With HSEsol, we obtain for Ta2AlW6Ti3 (Imm2) a mean density of states in a window of roughly ±0.4 eV centred on E$_F$ of 0.684 states/eV per atom and an E$_{mix}$ (ref. TaW$_2$Ti and AlW$_2$Ti, both Imm2) of 30.64 meV atom⁻¹.

Calculations on tetragonal Co$_2$Ni$_4$AlGe$_5$ (I4/mmm) with r2SCAN+rVV10 yield a net magnetization of 0.15 μB per atom.

With DFT-PBEsol, we obtain for orthorhombic LaYAuGe (Amm2) (with the lattice vectors of LaYRhGe) a mean density of states in a window of roughly ±0.2 eV centred on E$_F$ of 0.697 states/eV per atom, a mean Fermi speed of 3.226 10⁵ m/s, a free-carrier plasma energy averaged over all directions of 3.186 eV and an orientation-averaged ρλ product of 17.77 10⁻¹⁶ Ω m².

With PBEsol+D3(BJ), we obtain for tetragonal Ga$_2$GeSe (I-42d) a conduction-band effective mass of 0.03 mₑ.

With DFT-PBEsol, we obtain for trigonal magnesium oxide (MgO) (P3m1) ([1-100], [11-20] shear strain component = +1.2%) a lowest zone-centre optic mode frequency (negative when imaginary) of 82.59 1/cm, a mean electronic dielectric constant ε$_∞$ of 3.081 and an isotropically averaged refractive index n(λ → ∞) of 1.755. Measurements on unstrained MgO (cubic, Fm-3m) find an electronic permittivity of 2.964. Measurements on unstrained MgO (periclase, Fm-3m) find a refractive index of 1.735 (at 589 nm).

With DFT-r2SCAN, we obtain for tetragonal TiV$_2$N (P4/nmm) (remark: without LO-TO splitting) an ω$_{max}$(Γ) of 625 1/cm.

With DFT-HSE06, we obtain for orthorhombic TiRh$_5$ (Cmmm) a mean density of states in a window of roughly ±0.2 eV centred on E$_F$ of 0.692 states/eV per atom, a polycrystalline shear modulus in the Voigt-Reuss-Hill approximation of 147.3 GPa, an aggregate Young's modulus Y (VRH) of 373.5 GPa, a VRH Poisson's ratio of 0.268, a v$_L$ (polycrystal) of 6.394 km/s and a transverse sound velocity v$_t$ of the polycrystalline aggregate of 3.601 km/s.

With DFT-HSE06, we obtain for BaMgB2O5 (C2) (+0.5% biaxial strain parallel to (100)) (remark: without LO-TO splitting) an ω$_{max}$(Γ) of 1393 1/cm.

With DFT-HSE06, we obtain for Na3TaSe2S2 (Fmm2) a polycrystalline shear modulus in the Voigt-Reuss-Hill approximation of 6.10 GPa, an aggregate Young's modulus Y (VRH) of 16.74 GPa, a maximum zone-centre vibrational frequency of the computational cell of 422.1 1/cm, an E$_{mix}$ (ref. Na$_3$TaS$_4$ and Na$_3$TaSe$_4$, both I-42m) of 1.132 meV atom⁻¹, a VRH Poisson's ratio of 0.371 and a v$_L$ (polycrystal) of 3.041 km/s.

With DFT-PBEsol, we obtain for tetragonal TaNbSn (I4mm) a compression modulus of 172 GPa.

Calculations on orthorhombic Ni$_2$AuCu (Cmmm) with DFT-PBEsol yield an orientation-averaged ρλ product of 7.378 10⁻¹⁶ Ω m², a VRH Poisson's ratio of 0.344, a v$_L$ (polycrystal) of 4.766 km/s, a transverse sound velocity v$_t$ of the polycrystalline aggregate of 2.326 km/s and a Debye characteristic temperature from elastic data of 336.4 K.

Calculations on WMoSi (Pmmn) with DFT-r2SCAN yield a mean density of states in a window of roughly ±0.2 eV centred on E$_F$ of 0.426 states/eV per atom, a free-carrier plasma energy averaged over all directions of 4.058 eV and an orientation-averaged ρλ product of 15.71 10⁻¹⁶ Ω m².

With DFT-HSE06, we obtain for orthorhombic GaB$_3$Sb$_4$ (Pmm2) a volume per atom of 20.3 A^3/atom.

Calculations on tetragonal GeSi$_3$ (I-42d) (+1.5% strain applied along the [100] axis) with MACE-MPA-0 (machine-learned potential) (remark: without LO-TO splitting) yield an ω$_{max}$(Γ) of 395 1/cm. Experimentally, Si0.75Ge0.25 (diamond-type random alloy, Fd-3m) has a highest zone-centre phonon of 502 cm⁻¹ (film, 300 K, Raman scattering).

With DFT-r2SCAN, we obtain for orthorhombic germanium disulfide (GeS$_2$) (Fdd2) ([001], [010] shear strain component = +3%) a calculated direct gap E$_g$,dir of 2.887 eV.

With MEAM (force field), we obtain for MnFe2Ni (I4/mmm) (+2% biaxial strain in the (001) plane) a volume per atom of 11.9 A^3/atom.

Calculations on hexagonal Mn$_3$Pb (P6$_3$/mmc) with SevenNet-0 (machine-learned potential) yield a lowest zone-centre optic mode frequency (negative when imaginary) of 62.00 1/cm.

With DFT-HSE06, we obtain for tetragonal AgCuCdSiSe$_4$ (I-4) a lowest zone-centre optic mode frequency (negative when imaginary) of 40.12 1/cm.

Calculations on iridium (Ir) (uniaxially strained by -2.25% along [111], zero transverse strain) with DFT-PBEsol yield an e-ph resistivity at 300 K (I ∥ ab) of 3.866 μΩ·cm, a phonon resistivity ρ$_{ph}$ parallel to c at T = 300 K of 3.942 μΩ·cm, an electron-phonon mass enhancement parameter λ of 0.376 and an electron mean free path at 300 K of 10.01 nm. As measured, unstrained Ir (Fm-3m) has an electron–phonon coupling constant of 0.34 (by McMillan's formula, inverted McMillan formula from Tc and the Debye temperature). As measured, unstrained Ir (fcc, Fm-3m) has a resistivity of 5.1 μΩ cm (293 K).

Calculations on monoclinic In$_2$AlP$_2$As (Cm) (pressure: 2 GPa) with DFT-r2SCAN yield a calculated direct gap E$_g$,dir of 1.455 eV.

Calculations on trigonal Sr$_2$H$_3$Br (P-3m1) with DFT-PBEsol yield a calculated bandgap energy of 1.82 eV.

Calculations on hexagonal La$_2$PdAgGe$_2$ (P-6m2) with DFT-PBEsol yield a mean density of states in a window of roughly ±0.2 eV centred on E$_F$ of 0.768 states/eV per atom, a polycrystalline shear modulus in the Voigt-Reuss-Hill approximation of 30.54 GPa, an aggregate Young's modulus Y (VRH) of 81.66 GPa, a stiffness matrix element C11 of 149.8 GPa, a stiffness matrix element C12 of 87.31 GPa and a stiffness matrix element C13 of 62.61 GPa.

Calculations on BaRhAl6 (P4/mmm) with DFT-HSE06 yield a calculated bandgap energy of 0.00 eV.

Calculations on orthorhombic W$_2$PtIr (Amm2) (with the lattice vectors of W$_2$PtAg) with DFT-PBEsol yield a mean density of states in a window of roughly ±0.2 eV centred on E$_F$ of 0.781 states/eV per atom.

Calculations on monoclinic BaPdO$_3$ (C2/m) with r2SCAN+D3(BJ)-ATM yield an ε$_s$ of 20.1.

With HLE16, we obtain for tetragonal CuHg$_2$GaS$_4$ (I-4) a conduction-band effective mass of 0.17 mₑ.

Calculations on tetragonal Ba$_5$Se$_4$Te (I4/m) (with the lattice vectors of Sr$_5$Se$_4$Te) with DFT-r2SCAN yield a calculated direct gap E$_g$,dir of 1.859 eV.

Calculations on tetragonal Na$_3$AuI$_2$ (I4/mmm) with DFT (LDA) yield a hole effective mass (harmonic mean over directions) of 1.189 mₑ, a polycrystalline shear modulus in the Voigt-Reuss-Hill approximation of 9.66 GPa, an aggregate Young's modulus Y (VRH) of 25.26 GPa, a stiffness matrix element C11 of 35.27 GPa and a stiffness matrix element C12 of 22.68 GPa.

With r2SCAN+D3(BJ), we obtain for Mg4Pd3In (P4/mmm) a heat of formation of -0.59 eV/atom.

With TASK, we obtain for rhombohedral Ag$_3$TeSe$_3$Br (R3m) a hole effective mass (harmonic mean over directions) of 0.863 mₑ.

With DFT-r2SCAN, we obtain for orthorhombic RhCu$_3$ (Pmmm) (with the lattice vectors of AuCu$_3$) (remark: doubtful: the cells may be in different spin or electronic states, so their differences needn't come from the stated change) a mean density of states in a window of roughly ±0.2 eV centred on E$_F$ of 0.709 states/eV per atom, a mean Fermi speed of 3.801 10⁵ m/s, a free-carrier plasma energy averaged over all directions of 5.552 eV and an orientation-averaged ρλ product of 8.477 10⁻¹⁶ Ω m².

Calculations on trigonal KScS$_2$ (P-3m1) with DFT-PBEsol yield a conduction-band effective mass of 0.77 mₑ.